When W3ZrSi5 in Cm is calculated with PBEsol, the volume is 15 Å³ per atom.
We ran PBE on ZnSnPSb in #25 and found that its volume is 28 Å³ per atom.
We ran PET-OMat-S (machine-learned potential) on YbZnS₂ in #166 (under 8 GPa pressure) (remark: doubtful: it relaxed to a cell whose proportions differ from the given one's by over 8%) and found that its volume is 17 Å³ per atom.
When β-Si₃N₄ (initialized in the P63/m phase) is calculated with MS2, the volume is 10 Å³ per atom. When Si3N4 (P63/m) is measured, the volume is 10.39 Å³/atom (150 K, diffraction).
When Ba₃NAs in #221 (-0.5% [111] uniaxial strain) is calculated with PBEsol (remark: doubtful: two programs disagree under PBEsol), the volume is 30 Å³ per atom.
When VTaGe₂Si₂ in #5 is calculated with PBEsol, the volume is 14 Å³ per atom.
We ran r²SCAN on Ge₂ZrTiO₈ in #3 and found that its volume is 12 Å³ per atom.
When CaMgS₂ in #166 is calculated with revPBE, the volume is 21 Å³ per atom.
When Sn₂GeSi₅ in #160 (+1% isotropic strain within the (100) plane) is calculated with PET-OMat-S (machine-learned potential), the volume is 25 Å³ per atom.
We ran PBE+SOC on InS in #225 (under 1 GPa pressure) and found that its volume is 23 Å³ per atom. When InS (Pnnm) at ambient pressure is measured, the volume is 23.29 Å³/atom (diffraction).
We ran PBE on Pb2ZrTiO6 in Pmm2 and found that its volume is 14 Å³ per atom.
We ran PBEsol on Zn₅Se₄Te in #44 and found that its volume is 23 Å³ per atom.
When InAlO₂ in #166 is calculated with PBEsol, the volume is 12 Å³ per atom.
When cubic perovskite CsPbI₃ is calculated with PBEsol, the volume is 49 Å³ per atom. Measurements on CsPbI3 (Pnma) find a volume of 47.46 Å³/atom (295 K, diffraction).
We ran PBE+D3 on AgBiO2 in P63/mmc and found that its volume is 19 Å³ per atom.
When ThSbS in #129 is calculated with r²SCAN, the volume is 25 Å³ per atom.
When CdZnAsI in #160 is calculated with PBEsol+D3, the volume is 28 Å³ per atom.
We ran PBEsol on Pt₃NiGe₂Si₂ in #6 (+1.2% [001] uniaxial strain) and found that its volume is 15 Å³ per atom.
We ran SevenNet-0 (machine-learned potential) on Al₄ZrC₄ in #164 (-1% [11̄00] uniaxial strain) and found that its volume is 12 Å³ per atom.
We ran PBE on t-Te (+2% isotropic strain within the (0001) plane) and found that its volume is 36 Å³ per atom. Experimentally, unstrained Te (P3221) has a volume of 33.77 Å³/atom (diffraction).
When GeSi₂O₆ in #5 is calculated with rigid-ion Morse (force field), the volume is 14 Å³ per atom.
When Li2AuSb in F-43m (+2.4% uniaxial strain along [111]) is calculated with PBEsol, the volume is 17 Å³ per atom. As measured, unstrained Li2AuSb (F-43m) has a volume of 16.71 Å³/atom (diffraction).
We ran GFN1-xTB (tight binding) on CoPtNi6Si8 in Pm (remark: doubtful: it relaxed to a cell whose proportions differ from the given one's by over 8%) and found that its volume is 14 Å³ per atom.
We ran SevenNet-0 (machine-learned potential) on KBiTi₂O₆ in #38 and found that its volume is 13 Å³ per atom.